## ZnLa₂BaO₅ (I4/mcm, no. 140)
r²SCAN+U, scaled to measurement results
photoluminescence (PL) emission energy of divalent manganese from r2SCAN with a Hubbard U correction: 1.82 eV

## Tl₇Pd₁₇ (P4/mmm, no. 123), (101)-oriented surface
r²SCAN results
remark: on (101), O next to Pd and Tl, H to Pd
dissociative adsorption barrier of gas-phase H₂O (r2SCAN): 0.64 eV
kinetic barrier to dissociation of surface-bound H₂O with the r2SCAN meta-GGA: 1.02 eV
ETS(H₂O dissociation, r²SCAN): 0.64 eV
dissociative chemisorption energy of H₂O with fragments on neighbouring sites at the r²SCAN level: -0.24 eV

## Zr7C4O2N2 (P-3m1), (0001) surface
r²SCAN results
work function φ: 4.74 eV

## Au2AlO2 (P-3m1), (01-11) surface
r²SCAN results
surface energy γ: 1.01 J/m2

## 6H-aluminum nitride, (11-20)-oriented surface
r²SCAN results
IP: 5.80 eV

## TaMoO4 (P-421m)
HSE results
atomic volume: 11.8 Å³ per atom

## V2Ga5 (P4/mbm)
r²SCAN+rVV10 results
K0: 111 GPa

## Mg4Ir7Si6 (Im-3m)
r²SCAN results
atomic volume: 14.8 Å³ per atom

## ZnIn2GeN4 (I-42m)
r²SCAN+rVV10 results
magnetic moment: 0.00 Bohr magnetons per atom

## SrBaSF₂ (P3m1, no. 156)
an estimate of Ce³⁺'s light (r²SCAN+U ΔSCF and a learned potential's force constants, scaled to measurement) results
estimated photon energy of 5d → 4f emission from trivalent cerium: 3.04 eV

## Mn4Al3 (C2/m)
r²SCAN results
maximum on-site magnetic moment: 3.48 μ_B
Js: 0.00 T
magnitude of the spin polarization at the Fermi level: 0.00 %
E(lowest non-FM order) − E(FM): -87 meV per magnetic atom

## Ni4O2(OH)3F (P2/m)
r²SCAN+U results
G-modulus: 52 GPa
Young's modulus of elasticity: 132 GPa